PBEsol predicts that NiRh₃Co₄ (space group P4mm) (-2.25% uniaxial strain parallel to [110]) has a cell parameter a of 2.571 Å, a cell parameter along the c axis of 14.04 Å, a ρ of 10.79 g/cm^3, a ⟨dNN⟩ of 2.481 Å, a shortest Ni–neighbor distance in the first coordination shell of 2.551 Å and a maximum distance from Ni to its first-shell neighbors of 2.587 Å.
r2SCAN gives ZnSn₃O₄ (space group I4mm) (remark: doubtful: it includes the strain energy of another functional's geometry) a formation energy per atom of -1.3 eV/atom.
r2SCAN predicts that YSc₃In₂N₆ (space group Amm2) ((001)-plane biaxial strain: -3.6%) has an average volume per atom of 12 Å³/atom.
OFR2 predicts that ordered ZrRhSb₀.₂₅As₀.₇₅ (space group P4̄3m) (-1.5% uniaxial strain parallel to [001]) has a harmonic mean of the directional hole effective masses of 0.372 m0.
DD-r²SCANH gives C4H10Se (space group P1) (+1% biaxial strain in the (010) plane) a calculated Eg of 6.6 eV.
PBEsol predicts that YPtAu4 (space group F-43m) has a N(E) within ~0.2 eV of EF of 0.537 states/eV per atom.
r2SCAN predicts that AgCuHgGeSe4 (space group Ama2) (-1.2% uniaxial strain along [100]) has an average volume per atom of 25 Å³/atom.
WC gives Ta₇Ni (space group Im3̄m) a N(E) within ~0.2 eV of EF of 0.979 states/eV per atom.
PET-OMat-S (machine-learned potential) predicts that AlGa4NP4 (space group R3m) (-3% biaxial strain in the (0001) plane) has an average volume per atom of 18 Å³/atom.
optB88-vdW predicts that Cu2HgGeS4 (space group Ama2) has a N(E) within ~0.4 eV of EF of 0.349 states/eV per atom.
When unstrained HgO (Pnma) is measured, the volume is 16.07 Å³/atom (diffraction). PET-OMat-S+D3(BJ) (machine-learned potential) predicts that montroydite (mercury monoxide) (space group Pnma) ((010)-plane biaxial strain: -2.4%) has an average volume per atom of 16 Å³/atom.
HSE06 predicts that Hf₃Zr₂VN₆ (space group P3m1) ((0001)-plane biaxial strain: -1%) has a calculated Eg of 0.0 eV.
HSE06 predicts that LaGdO₃ (lanthanum gadolinium oxide) (space group P2/c) (remark: doubtful: it includes the strain energy of another functional's geometry) has a formation energy per atom of -3.5 eV/atom.
r²SCAN+D3(BJ) gives HfS₃ (hafnium trisulphide) (space group P2₁/m) (+0.5% uniaxial strain parallel to [010]) an average volume per atom of 20 Å³/atom.
DD-r²SCANH gives SrCa2MoN4 (space group Pmn21) (at 4 GPa) a calculated Eg of 4.0 eV.
Experiment gives LiCoC4O4 (P-43m) at ambient pressure a = 5.542 Å (crystal structure determination). HSE06 predicts that LiCoC₄O₄ (space group P4̄3m) (under 6 GPa) has a cell parameter a of 5.345 Å, a ρ of 1.934 g/cm^3, a ⟨dNN⟩ of 1.273 Å, a shortest Co–neighbor distance in the first coordination shell of 1.696 Å, a maximum distance from Co to its first-shell neighbors of 1.696 Å and a volume strain εV of -11.91 %.
HSE06 predicts that SrMnTeO₆ (space group P312) has a lowest ω_opt(Γ) (< 0 if imaginary) of 123.9 cm^-1.
When unstrained BaCu2Se2 (Pnma) is measured, the volume is 21.78 Å³/atom (diffraction). PBEsol gives BaCu₂Se₂ (space group Pnma) ((001)-plane biaxial strain: +1.5%) an average volume per atom of 21 Å³/atom.
r2SCAN predicts that RbNa₂P (space group R3m) has an average volume per atom of 32 Å³/atom.
PBEsol predicts that Nb₃Fe₂Ni (space group I4/mmm) (at the lattice parameters of Hf₃Fe₂Ni) has a ⟨dNN⟩ of 2.659 Å and an average distance from the Nb site to its 8 nearest neighbors of 2.696 Å.
MACE-MPA-0 (machine-learned potential) gives TiVB₆ (space group Cm) an average volume per atom of 8 Å³/atom.
PBEsol gives chalcopyrite cadmium silicon diarsenide ((100)-plane biaxial strain: -1.5%) an average volume per atom of 23 Å³/atom.
PBEsol gives MnRu₂PtNi₄ (space group P4/mmm) a N(E) within ~0.2 eV of EF of 1.491 states/eV per atom, a spin polarisation of the electronic states near the Fermi level of 14.92 %, a Voigt–Reuss–Hill shear modulus of 113.3 GPa, a Young's modulus (Voigt–Reuss–Hill average) of 294.9 GPa, an elastic tensor component C11 of 353.4 GPa and an elastic tensor component C12 of 194.5 GPa.
r2SCAN predicts that MoCu₃S₄ (space group Ima2) has a formation energy per atom of -0.3 eV/atom.
r²SCAN+D3(BJ) predicts that C₃H₃IO₂ (space group Cmce) (under 1.5 GPa) has an effective mass of electrons of 1.78 m0.
SevenNet-l3i5 (machine-learned potential) predicts that UAsS (space group I4/mmm) has an elastic tensor component C44 of 51.29 GPa, a νH of 0.229, a longitudinal sound velocity vl (polycrystalline) of 3.991 km/s, a polycrystalline shear wave velocity of 2.366 km/s and an elastic Debye temperature θD of 286.8 K.
MS-B86bl gives ordered Sr₀.₅Ca₀.₅Si₀.₇₅Ge₀.₂₅N (space group Pm) (remark: doubtful: it includes the strain energy of another functional's geometry) a formation energy per atom of -0.6 eV/atom.
PBEsol+DMFT gives rhombohedral LaNiO₃ a largest long-lived d-shell local moment in the paramagnetic state of 0.544 μB, a max. instantaneous d moment of 1.345 μB and an effective mass enhancement of 2.634.
PBEsol predicts that MgBeSi₂P₄ (space group I4̄) has an elastic Debye temperature θD of 549.9 K.
HSE06 predicts that CsAsCl₆ (space group F4̄3m) (at the lattice parameters of CsVCl₆) has a calculated Eg of 2.5 eV.
PBEsol predicts that CrPd₂Ag (space group P4/mmm) (under 8 GPa) has an average volume per atom of 14 Å³/atom.
PBEsol predicts that Pt4PdNi (space group Cmmm) has a formation energy per atom of 0.0 eV/atom.